Simulation summary

Calculations on InScO3 (space group P3m1) (on the lattice of LaScO3) with DFT-PBEsol yield a theoretical VBM–CBM gap of 1.22 eV. With HSE06@PBE, we obtain for a sheet of ZrSn2S6 (-1% biaxial strain in its plane) a theoretical smallest direct gap of 2.402 eV. Calculations on Pb₂ZrHfO₆ (space group Cm, monoclinic) with DFT-PBE (remark: doubtful) yield an average electron effective mass of 0.36 m0. With DFT-PBE, we obtain for a two-dimensional structure of SnPtSe₄ (+2.4% in-plane uniaxial strain perpendicular to the shortest lattice vector) an ionisation energy of 5.49 eV. Calculations on TiWRuPt (space group P4mm, tetragonal) with DFT-PBE yield a resistivity–mean free path product in the basal plane of 9.080 10⁻¹⁶ Ω m² and a ρλ figure of merit for c-axis transport of 20.51 10⁻¹⁶ Ω m². Calculations on Sc₆FeTe₂ (space group P6̄2m, hexagonal) with DFT-PBEsol yield a volume per atom of 20.9 A^3/atom. With DFT-PBE, we obtain for Ti₂Au (space group I4/mmm, tetragonal) (under 1.5 GPa pressure) a theoretical VBM–CBM gap of 0.00 eV. With PET-OMat-S (machine-learned potential), we obtain for Mg6AgSb (space group Amm2) a Hill-averaged shear modulus GH of 10.11 GPa, a modulus of elasticity (Hill average) of 27.75 GPa, a Poisson's ratio from the Hill-averaged bulk and shear moduli of 0.373, an isotropic aggregate VP of 3.774 km s⁻¹, a S-wave velocity of the polycrystalline material of 1.699 km s⁻¹ and a Debye temperature (elastic) of 202.8 K. Calculations on a sheet of SnSSe with DFT (LDA) yield an electron affinity (EA) of 5.44 eV. Calculations on SrAl2HfO6 (space group P4/mmm) with revTPSS yield a theoretical smallest direct gap of 2.804 eV. Calculations on La₅YO₉ (space group Cm, monoclinic) (-3.6% biaxial strain parallel to (010), zero out-of-plane strain) with DFT-PBEsol (remark: doubtful) yield a directionally averaged hole effective mass (harmonic mean) of 2.083 m0. Calculations on tetragonal SRO (space group I4/mcm, tetragonal) (+0.5% (110) biaxial strain) with DFT-PBEsol yield a volume per atom of 12.0 A^3/atom. As measured, unstrained SrRuO3 (Pnma) has a volume of 12.08 Å³/atom (diffraction).